Simulation summary

At the DFT-r2SCAN level, orthorhombic Ag2Ca (Imma) (biaxial ε∥ = -1.5%, (010) plane) shows an a-axis length of 4.608 Å, a cell parameter along the b axis of 7.380 Å, a cell length c of 7.992 Å, a mass per unit volume of 6.252 g/cm^3, an average nearest-neighbor distance ⟨dNN⟩ of 2.866 Å and a minimum first-shell coordination distance d_min of Ag of 2.703 Å. Measurements on Ag2Ca (Imma) find a = 4.68, b = 7.26, c = 8.14 Å (diffraction, on the paper's own axes). According to DFT-HSE06, Na2SnSTe2 (P3m1) (on the lattice of Ag2SnSTe2) (remark: without LO-TO splitting) has a maximum zone-center phonon frequency (no LO-TO splitting) of 249 cm-1. According to sX-LDA, tetragonal Cd4RbP2As (P4/mmm) has an atomic volume of 25 Å³ per atom. At the DFT-r2SCAN level, tetragonal SnMgP2 (I-42d) (uniaxial strain ∥ [110]: +3.6%, transverse dimensions constant) shows a theoretical band gap Eg of 1.5 eV. At the HSE06+D3(BJ) level, GaAlO3 (R3m) (at 1 GPa) shows a theoretical band gap Eg of 4.4 eV. When GaAlO3 (alloy, R-3c) is measured, the band gap is 6.45 eV (film, XPS energy-loss onset). At the PET-OMat-S (machine-learned potential) level, orthorhombic Nb2CrCN2 (Immm) (biaxial ε∥ = +3%, (010) plane) shows a highest zone-center phonon frequency of the computed cell of 658.8 cm-1, an elastic strain energy of 24.04 meV per atom and a mean in-plane normal stress in the tension-positive convention of 10.49 GPa. According to r2SCAN+SOC, trigonal GeSiC (P3m1) (-1% [0001] uniaxial strain) has an atomic volume of 14 Å³ per atom. According to DFT-PBEsol, orthorhombic Zn2GeO4 (Imma) (remark: without LO-TO splitting) has a maximum zone-center phonon frequency (no LO-TO splitting) of 744 cm-1. In the lab, Zn2GeO4 (R-3) shows a highest zone-centre phonon of 802 cm⁻¹ (micro-Raman).